First-principles data

According to PET-OMat-S (machine-learned potential), Fe13In2Ga [Amm2] has a transverse sound velocity vt of the polycrystalline aggregate of 2.445 km/s and a θD^el of 347.5 K.
At the PBEsol level, LaCo2AsN [Cmcm] shows an atomic volume of 14 Å^3/atom.
According to LDA, the (001) surface of calcium carbonate (CaCO3) [P-1] (film thickness 18.7 Å) (remark: doubtful: it includes the strain energy of another functional's geometry) has a surface energy per unit area of 0.6 J/m^2. When CaCO3 (R-3c) is measured, the surface energy is 0.23 J/m² (experimental).
At the HSE06 level, a Ge-on-Al substitution (Ge(Al)) (site 3 of 5) in ZnGa3Al12 [P4/mmm] (1/24 substitution) shows a ΔE_sub of 0.5 eV.
At the r2SCAN level, a B-on-Pt substitution (B(Pt)) in 1T-platinum ditelluride (1/18 substitution) shows an a of 4.013 angstrom, a c-axis lattice parameter of 5.585 angstrom, a ⟨dNN⟩ (dopant site, 6-fold coordination) of 2.712 angstrom and a volume change per atom of 1.173 %.
At the PBEsol level, Pd8SnAs2 [P-1] (remark: without LO-TO splitting) shows a highest-frequency Γ mode without LO–TO splitting of 247 cm⁻¹.
According to mBEEF, RbCaVI4Cl2 [C2] (remark: doubtful: it includes the strain energy of another functional's geometry) has an enthalpy of formation of -1.6 eV per atom.
At the r2SCAN level, a Mn-on-Cu substitution (Mn(Cu)) in AuCu3 [P63/mmc] (1/18 substitution) shows a ΔE_sub of -0.3 eV.
According to r2SCAN, Ta substituting for Ti (14-fold site) in Ti3NbMn4 [Pmmm] (1 in 12) has a ΔE_sub of -0.2 eV.
At the LDA level, a Pb-on-Nb substitution (Pb(Nb)) in A15 Nb3Pt (1/24 substitution) shows a density of states N(E) averaged over approximately EF ± 0.4 eV of 0.996 states/eV per atom.
According to SevenNet-0+D3(BJ) (machine-learned potential), a Cd-on-In substitution (Cd(In)) (next to 1 In and 3 Se) in In2GaSe3 [C2/m] (1/12 substitution) (remark: doubtful: it relaxed to a cell whose proportions differ from the given one's by over 8%) has a ΔE_sub of 0.4 eV.
According to r²SCAN+rVV10, a Fe-on-Zn substitution (Fe(Zn)) in zinc silicate (Zn2SiO4) [I-42d] (1/12 substitution) has a total spin moment per cell of 4 Bohr magnetons and a highest spin moment of any atom of 3.419 Bohr magnetons.
At the r²SCAN+D3(BJ) level, a neutral Cd vacancy defect (Vac(Cd)) (site 2 of 2) in ordered CdSn0.5Ge0.5As2 [I-4] (32-atom cell, chemical potentials of the pure elements) (remark: doubtful: it includes the strain energy of another functional's geometry) shows a ΔEf of 2.4 eV.
According to HSE03, the (100) surface of URh2Ge2 [P4/nmm] (film thickness 6.2 Å) (remark: not the ground state; doubtful: the cell's symmetry or starting geometry may have kept it from a lower structure) has a highest spin moment of any atom of 2.601 Bohr magnetons.
At the r2SCAN level, the (110) surface of zincblende aluminum arsenide (film thickness 8.0 Å) shows an EA of 4.1 eV. As measured, AlAs (F-43m) has an electron affinity of 3.5 eV (300 K).
According to r²SCAN0, a F-on-O substitution (F(O)) in Sr2ZrMnO6 [Fm-3m] (1/24 substitution) (remark: not the ground state; doubtful) has a calculated widest band gap in the vicinity of the Fermi level of 2.897 eV.
At the r2SCAN level, cesium iodate (CsIO3) [Pmn21] shows a calculated Eg of 3.4 eV. As measured, CsIO3 (R3m) has a band gap of 4.2 eV (powder).
At the PBEsol level, a thin film exposing the (001) face of Al5Se8 (~10 Å thick) shows a density of states N(E) averaged over approximately EF ± 0.2 eV of 0.347 states/eV per atom.
At the r2SCAN level, the (100) surface of FeCoPt2 [I4/mmm] (film thickness 7.5 Å) shows a density of states N(E) averaged over approximately EF ± 0.2 eV of 0.656 states/eV per atom, a spin polarization P close to the Fermi level of -45.29 % and a highest spin moment of any atom of 3.374 Bohr magnetons.
According to HSE06, neutral B at an interstitial site (B(i)) in Ni5Si [Pmmn] (Ni-rich case, periodic cell with 24 atoms) (remark: doubtful: it includes the strain energy of another functional's geometry) has a ΔEf of 1.1 eV.
According to rSCAN, the (100) surface of RbSrSb [P4/nmm] (8.4 Å film) has an IP of 3.4 eV.
According to PBEsol, the (11-20) surface of V4GeSiN2 [P-6m2] (5.9 Å film) has a density of states N(E) averaged over approximately EF ± 0.2 eV of 1.001 states/eV per atom.
According to HSE06, a thin film exposing the (100) face of RbMgAgTe2 (~9 Å thick) has an EA of 2.5 eV.
According to vdW-DF3-opt1, a Rb-on-Ba substitution (Rb(Ba)) in ordered LiBa0.5Ca0.5P [P-3m1] (1/4 substitution) has a ΔE_sub of 2.1 eV.